How well do first-principles methods describe Rb2GeS3 (C2/m)?

Volume: calculated: MACE-MPA-0+D3(BJ) (machine-learned potential) 30.47 Å³/atom; GGA-PBE 32.27 Å³/atom; HSE06+D3 29.01 Å³/atom; AM05 31.78 Å³/atom; PET-OMat-S (machine-learned potential) 32.46 Å³/atom; HSE06 31.82 Å³/atom; r2SCAN+rVV10 29.96 Å³/atom; GGA-PBEsol 30.03 Å³/atom; r²SCAN 31.05 Å³/atom; the RPA on the volume (on PBEsol's orbitals) 30.07 Å³/atom; rev-vdW-DF2 30.24 Å³/atom | measured: 30.40 Å³/atom (296 K, diffraction)